Crystal & Symmetry & System & Method & Mean atomic volume [Å^3/atom] & experiment \\
\hline
Au$_3$CaGa & I4mm & - & r²SCAN & 20.8 & Au3CaGa (Pa-3): volume 18.77 Å³/atom (273 K, diffraction) \\
AuCuF$_2$S$_2$ & P2/m & (1,1) superlattice & r2SCAN+D3(BJ)-ATM & 17.2 & - \\
tetragonal C$_2$La & - & - & r2SCAN-L & 16.9 & volume 16.95 Å³/atom (diffraction) \\
PdPt2NiSiGe & P3m1 & 2 + 2 superlattice & PBEsol & 14.4 & - \\